Compound	Symmetry	System	experiment	Functional	Remark	Result
Sc3In2N5	R-3m	+2.4% biaxial strain parallel to (0001), zero out-of-plane strain	-	DFT (PBEsol)	-	average nearest-neighbor distance ⟨d_NN⟩ 2.292 Å; smallest first-neighbour distance of nitrogen 2.272 Å; longest center-to-vertex distance in the N coordination polyhedron 2.352 Å
YLuSi2O7	C2	uniaxial [001] strain of -0.8%	-	PET-MAD-S 1.6 (machine-learned potential)	-	V/N 12.7 Å³ per atom
α-BiFeO3	-	-	-	DFT (r2SCAN)	not the ground state	formation energy from the elements -1.45 eV atom⁻¹
Hg3Cd3SeTe5	P3m1	-	-	WC	-	computed band gap E_g 0.00 eV
W3Mo2N5	Amm2	-0.8% biaxial strain in the (100) plane	-	PET-OMat-S (machine-learned potential)	-	V/N 10.2 Å³ per atom
fluorite-type MgF2	Fm-3m	-	MgF2 (P42/mnm): band gap 12.0 eV	TPSS	-	computed min. direct gap 7.624 eV
TiCu	P4/mmm	-	-	DFT (PBEsol)	-	average band velocity magnitude at E_F 2.755 10⁵ m/s; maximum atom-resolved spin moment 0.495 μB
rutile CrO2	-	-2.4% biaxial strain parallel to (110), zero out-of-plane strain	-	DFT (PBEsol)	doubtful	E(ε) − E(0) 25.93 meV/atom
ZrCl4	P2/c	-	a = 6.361, b = 7.407, c = 6.256 Å (X-ray diffraction, on the paper's own axes), density 2.803 g/cm³ (monoclinic, 288 K)	r²SCAN+D3(BJ)	-	lattice constant a 6.312 Å; b-axis length 7.351 Å; unit-cell edge length c 6.220 Å; crystallographic density D_x 2.837 g/cm³; average nearest-neighbor distance ⟨d_NN⟩ 2.393 Å; β (conventional cell) 109.1 deg
Na2PdC2	P-3m1	under biaxial strain of +2.4% in the (0001) plane	-	DFT (LDA)	-	V/N 17.8 Å³ per atom
PbSrHfNbO6	F-43m	under biaxial strain of -1.5% in the (001) plane	-	DFT (PBEsol)	-	crystallographic density D_x 8.367 g/cm³; average nearest-neighbor distance ⟨d_NN⟩ 2.161 Å; smallest first-neighbour distance of hafnium 2.029 Å; longest center-to-vertex distance in the Hf coordination polyhedron 2.076 Å; strain along the (001) plane normal 0.834 %
Ru3Ni3P4	Pmm2	+1.6% uniaxial strain along [001]	-	DFT (PBE)	-	electronic density of states near the Fermi level (within about 0.2 eV) 0.555 states/eV per atom; E(ε) − E(0) 1.973 meV/atom; uniaxial stress σ (positive in tension) 0.012 GPa
ZnSiN2	P3m1	+1% uniaxial strain along [0001]	-	GLLB-SC	-	computed band gap E_g 1.86 eV
GeSi2O6	C2	-	-	DFT (LDA)	doubtful	m_h* (harmonic average over directions) 3.304 mₑ
LiGaSe2	R3m	shear strain of +3.6% between the [1-100] and [0001] directions	-	DFT (PBE)	-	E(ε) − E(0) 0.962 meV/atom; shear stress σ_s 0.343 GPa
Li3CoB3O7	P-1	-	-	PBE+U	-	V/N 9.8 Å³ per atom
MnCoNiAl	P4mm	shear strain of +2.25% between the [110] and [001] directions	-	SevenNet-l3i5 (machine-learned potential)	-	E(ε) − E(0) 1.643 meV/atom; shear stress σ_s 2.008 GPa
Mg4SSe3	Pm	uniaxial [001] strain of -1.2%	-	vdW-DF-cx	-	computed band gap E_g 2.87 eV
LiF	-	-	volume 8.17 Å³/atom (diffraction)	r²SCAN+SOC	-	V/N 7.9 Å³ per atom
CrFeCl4	Cm	under biaxial strain of -1.2% in the (001) plane	-	rev-vdW-DF2	-	computed band gap E_g 0.00 eV
Ni3Si5Bi	P3m1	-	-	SevenNet-0 (machine-learned potential)	-	formation energy from the elements -0.29 eV atom⁻¹
YScAlN3	P3m1	-	-	PET-MAD-S 1.6 (machine-learned potential)	-	second-order elastic constant C44 129.1 GPa; VRH Poisson's ratio 0.235; longitudinal sound velocity v_l (polycrystalline) 8.425 km s⁻¹; transverse elastic wave velocity in the polycrystal 4.959 km s⁻¹; Debye temperature from elastic wave velocities 727.7 K
TiTaNi4	F-43m	-	-	DFT (PBE)	-	electronic density of states near the Fermi level (within about 0.2 eV) 1.368 states/eV per atom; spin polarisation near the Fermi level 15.83 %; maximum atom-resolved spin moment 0.194 μB
tetra-auricupride (AuCu)	-	-	a = 2.8, c = 3.67 Å (X-ray diffraction); AuCu (tetra-auricupride, P4/mmm): density 15.03 g/cm³	DFT (PBEsol)	-	crystallographic density D_x 15.22 g/cm³; average nearest-neighbor distance ⟨d_NN⟩ 2.681 Å; lattice constant a 2.808 Å; average of the 12 shortest interatomic distances from the Au site 2.723 Å
TiMoS5	Pmn21	at 4 GPa	-	GFN1-xTB (tight binding)	-	V/N 19.4 Å³ per atom
Cd2Zn2S3Se	P3m1	uniaxial [0001] strain of +0.5%	-	HSE06@PBE	-	computed min. direct gap 2.161 eV
HfFePdSi2	I-4m2	-	-	DFT (PBE)	-	formation energy from the elements -0.61 eV atom⁻¹
Na2YTe2F	Cmmm	-	-	DFT (PBEsol)	-	m_h* (harmonic average over directions) 0.642 mₑ
In8Te2Se3S3	P3m1	-	-	HSE06@PBE	-	computed band gap E_g 0.71 eV
Cr3ReSi4	R3	-	-	DFT (PBE)	doubtful	total magnetic moment per atom 0.33 μB per atom
Nb3AsP2	Cm	Cm ordering, 25% unlike pairs	-	PET-OMAD-S (machine-learned potential)	-	E_rel (reference: Cm ordering, 50% unlike pairs) -1.823 meV/atom
VTa2NbO8	Cmm2	under biaxial strain of +2% in the (001) plane	-	DFT (PBEsol)	-	V/N 11.6 Å³ per atom